## GeSe, sheet, biaxial strain ε_∥ = +1.5%
PET-OMat-S (machine-learned potential) results
softest optical mode frequency at q = 0 (negative if unstable): 68.98 cm^-1

## AgBiSbI [R3m]
PBE+D3(BJ) results
ΔE_f: -0.17 eV/atom

## BaLiAgGeSe4 [I-4], +3% uniaxial strain along [001]
r2SCAN results
remark: doubtful
static dielectric constant: 10.2

## Au4In7Sn [P-43m]
PBE results
N(E) within ~0.4 eV of E_F: 0.356 states/eV per atom

## NaPSeTe [P3m1]
PBEsol results
length of lattice vector a: 4.449 Å
unit-cell parameter c: 7.212 Å
calculated density: 3.499 g/cm^3
nearest-neighbor distance averaged over all atoms: 2.564 Å
shortest Te–X distance (X in the first shell): 2.390 Å
distance from tellurium to the furthest atom in its first coordination sphere: 2.390 Å

## ZrTe [P-6m2]
PBEsol results
ΔE_f: -1.01 eV/atom

## AlSb [F-43m], +2.4% biaxial strain in the (111) plane
PBE results
electron effective mass: 0.16 m₀
measured: unstrained AlSb (F-43m): electron mass 0.39 m_e (300 K)

## IrCo2 [P-3m1]
SevenNet-l3i5 (machine-learned potential) results
remark: without LO-TO splitting
highest phonon wavenumber at q = 0 (without LO–TO splitting): 377 cm^-1

## SrLuAl4Ge4 [P2/m]
PBE results
ΔE_f: -0.37 eV/atom

## 10H-ZnS, +0.5% equibiaxial strain in (0001)
Stillinger-Weber (force field) results
V/N: 19.8 Å3/atom
measured: unstrained ZnS (10-layer polytype, P63mc): volume 19.76 Å³/atom (diffraction)

## ordered In0.25Ga0.75Se0.75S0.25 [P3m1], P = 3 GPa
r2SCAN+D3(BJ) results
remark: doubtful
electron effective mass: 0.16 m₀

## β-Si3N4
LDA results
calculated electronic band gap: 4.12 eV
measured: Si3N4 (cubic spinel, Fd-3m): band gap 4.8 eV (powder, soft X-ray absorption and emission spectroscopy)

## HgZnBiCl [P3m1]
PBE results
N(E) within ~0.2 eV of E_F: 0.241 states/eV per atom
average Fermi velocity: 4.135 10⁵ m/s

## ordered Hf0.5Ti0.5Si [P21/m]
PBEsol+D3(BJ) results
V/N: 15.1 Å3/atom

## Rb2SnO2 [P212121]
PET-OMat-S+D3(BJ) (machine-learned potential) results
remark: without LO-TO splitting
highest phonon wavenumber at q = 0 (without LO–TO splitting): 573 cm^-1

## ordered W0.75Mo0.25O3 [Pmm2], -0.8% equibiaxial strain in (001)
HSE06@PBE results
calculated electronic band gap: 1.98 eV

## AgZr2 [I4/mmm]
MACE-MPA-0 (machine-learned potential) results
ΔE (vs. Cmmm phase): -130.4 meV atom⁻¹

## Ru2CoPtSi8 [P2/m]
PBE results
remark: doubtful: it includes the strain energy of another functional's geometry
ΔE_f: -0.35 eV/atom

## LaNaOS [P4/nmm]
PBE results
incompressibility: 57 GPa

## Mo2PtAg [Pmm2]
PET-OMat-S (machine-learned potential) results
incompressibility: 214 GPa

## wurtzite GaSb [P63mc]
PBE0 results
calculated E_g (direct): 1.426 eV
measured: GaSb (P63mc): band gap 0.84 eV (nanostructure, monochromated valence EELS onset)

## NbWO4 [Cmmm], -1.2% equibiaxial strain in (001)
LDA results
N(E) within ~0.2 eV of E_F: 0.491 states/eV per atom

## Si7C [P-43m]
PET-MAD-S 1.6 (machine-learned potential) results
V/N: 17.2 Å3/atom

## zinc-blende BP [F-43m]
PBE results
static dielectric constant: 9.3
measured: static permittivity 11

## ordered Hf0.5Zr0.5S2, sheet, +3% in-plane uniaxial strain perpendicular to the shortest lattice vector, other dimensions fixed
PBE results
ionization potential (IP): 6.46 eV

## Ag3Sb [Pm-3m]
PBEsol results
incompressibility: 102 GPa

## ordered Sc0.75Ga0.25N [P4/mmm], using the Sc3InN4 cell parameters
r2SCAN results
calculated E_g (direct): 0.744 eV

## Sn2SiGe3 [P3m1]
r2SCAN+rVV10 results
remark: doubtful: it includes the strain energy of another functional's geometry
ΔE_f: 0.07 eV/atom

## Mn3Ni3SbP2 [P-6], +2.4% biaxial strain in the (0001) plane
PBE results
N(E) within ~0.2 eV of E_F: 0.754 states/eV per atom
spin polarization ratio near the Fermi energy: -51.24 %
maximum local spin moment: 2.403 μ_B
E_strained − E_unstrained: 9.063 meV atom⁻¹
direction-averaged in-plane stress σ_ip (positive for tension): 4.397 GPa

## ordered PbZr0.5Ti0.5O3 [P4mm], -3% strain along [001], no Poisson relaxation
PBE results
nearest-neighbor distance averaged over all atoms: 2.050 Å
shortest Pb–X distance (X in the first shell): 2.545 Å
distance from lead to the furthest atom in its first coordination sphere: 2.545 Å

## Ni2InSb [Immm]
PW91 results
N(E) within ~0.2 eV of E_F: 0.558 states/eV per atom
average Fermi velocity: 4.851 10⁵ m/s

## ordered Hf0.6Zr0.4S2 [P-3m1]
PBE+D3(BJ) results
V/N: 21.7 Å3/atom